## Al3In5Te12 (space group P1, No. 1)
hybrid DFT (HSE06) results
theoretical minimum direct energy gap: 1.49 eV

## Ag6Cs2Cu44K (space group P-3m1, No. 164)
DFT (PBEsol) results
E_f: 0.04 eV/atom

## Ge7O20V3 (space group Cmmm, No. 65)
r2SCAN+U results
bulk modulus: 257 GPa

## MgF2 (magnesium fluoride) (space group Pbcn, No. 60)
TDDFT on the F centre (PBE0, in an embedded cluster) results
mean F-center absorption energy (TDDFT): 5.25 eV
TDDFT transition energy of the lowest F-center sub-band: 5.09 eV
F-centre absorption band splitting by time-dependent density functional theory: 0.25 eV

## Cd6Zn(SH)S6Cl (space group Pmn21)
hybrid DFT (HSE06) results
theoretical E_g: 2.40 eV

## Co5Ga (space group C2/m, No. 12)
DFT (r2SCAN) results
maximum magnetic moment on an individual atom: 1.86 μ_B
magnetisation μ_0M: 1.46 T
Fermi-level spin polarization magnitude: 58 %
magnetic energy difference ΔE = E_other − E_FM (lowest-energy other order): 61 meV per magnetic atom

## IrNNa2 (space group P3_112, No. 151)
hybrid DFT (HSE06) results
theoretical E_g: 0.06 eV

## GeHf2Te2Tl (space group P6_3/mmc, No. 194)
r2SCAN+rVV10 results
modulus of rigidity (G): 32 GPa
Young modulus: 81 GPa

## AgCu2TaTe4 (space group P-42m, No. 111)
DFT (r2SCAN) results
E_f: -0.31 eV/atom

## C9Cr2P4Si9 (space group R3m, No. 160)
DFT (r2SCAN) results
modulus of rigidity (G): 165 GPa
Young modulus: 390 GPa

## BeO3Si (space group R-3c, No. 167), Ni(i) center
the study of a defect (r2SCAN, against HSE06's band edges) results
defect formation energy (DFE) with E_F at the center of the band gap, under defect-favoring growth conditions: 5.78 eV
Ni_i formation energy (E_F at midgap, elemental Ni reference): 5.78 eV

## Al3Cr4MnO12 (space group P-1, No. 2)
r2SCAN+U results
E_f: -2.68 eV/atom

## O5PSb (space group P4/n, No. 85)
r2SCAN+rVV10 results
cell volume per atom: 10.9 A^3/atom
expt.: O5PSb (C2/c): volume 12.35 Å³/atom (diffraction)

## HoMoO4Cl (space group C2/m)
DFT (r2SCAN) results
cell volume per atom: 17.0 A^3/atom

## AcGaInIrNi(001) surface (space group P4/nmm, No. 129)
DFT (r2SCAN) results
remark: on the second side of (001), C next to Ac and Ni, H to Ni
E_ads(dissociated CH4, adjacent fragments, r2SCAN): -1.00 eV

## Hg24Mg7RhSe32 (space group P-43m, No. 215)
r2SCAN+rVV10 results
E_f: -0.47 eV/atom

## RbSc2B2O2 (space group P-3m1)
DFT (r2SCAN) results
cell volume per atom: 12.7 A^3/atom

## Li3Mg5O32Si2Ti14 (space group P1, No. 1)
r2SCAN+U results
remark: the magnetic order is undecided
maximum magnetic moment on an individual atom: 0.72 μ_B
magnetic energy difference ΔE = E_other − E_FM (lowest-energy other order): -25 meV per magnetic atom

## A-type dysprosia
GW (G0W0 from r2SCAN) results
remark: 4f levels left out
theoretical E_g: 6.38 eV
expt.: Dy2O3 (Ia-3): band gap 5.0 eV

## Cu6NaO18Rh9 (space group P31m, No. 157), compare: mixture
PBEsol against the same mixture relaxed again results
formation energy with respect to competing phases (PBEsol): 20 meV per atom

## Tl3LuIn2Se6 (space group C2/m)
hybrid DFT (HSE06) results
theoretical minimum direct energy gap: 0.78 eV
theoretical E_g^SOC: 0.46 eV

## Cs24Sn7As2Te23 (space group P1), (01-1) surface
DFT (r2SCAN) results
remark: perhaps lowered by a distortion
surface formation energy: 0.22 J m-2

## geikielite (magnesium titanate) (space group R-3, No. 148), ion: O, by: vacancy, directions: 1
a search for hops corrected in HSE06 (with a learned potential, which alone relaxed some or all structures) results
remark: here with no correction for the supercell's size
HSE06 migration energy for vacancy-mediated O diffusion along the most favorable pathway: 0.74 eV

## As4MnNi4O26Re2Te (space group P-1, No. 2)
r2SCAN+U+rVV10 results
mass per unit volume: 5.96 g/cm3
energy above the lowest-energy combination of other phases: 21 meV per atom

## C40 niobium disilicide(10-10) surface (space group P6_222, No. 180)
DFT (r2SCAN) results
work function Φ: 3.95 eV
expt.: NbSi2 (P6222): work function 4.19 eV (298 K)

## Co7F16Sr (space group Fm-3m, No. 225)
r2SCAN+U results
cell volume per atom: 11.0 A^3/atom

## H2ISc (space group P2_1/c, No. 14)
DFT (r2SCAN) results
modulus of rigidity (G): 12 GPa
Young modulus: 28 GPa

## Li10Mg9O24Ta4 (space group P1, No. 1)
hybrid DFT (HSE06) results
theoretical E_g: 5.79 eV

## La3IrO6 (space group R-3c)
hybrid DFT (HSE06) results
theoretical minimum direct energy gap: 3.69 eV
mass per unit volume: 7.85 g/cm3

## F6NdPr (space group Pmc2_1, No. 26)
DFT (r2SCAN) results
bulk modulus: 116 GPa

## Mg3S4V (space group R-3m, No. 166), Va(V)^{0} center, in the vanadium-rich limit
r2SCAN+rVV10 results
E_form: 1.89 eV

## GeO9Si2Sr3(10-1) surface (space group C2/c, No. 15)
r2SCAN+rVV10 results
VBM depth below vacuum (semi-local functional): 7.26 eV
E_vac − E_CBM (semilocal DFT): 2.54 eV